Calculated properties

We ran r²SCAN+rVV10 on InPt2Sr2 (space group C2/c) and found that its mean atomic volume is 25 Å3/atom. Experimentally, it has a volume of 24.86 Å³/atom (diffraction).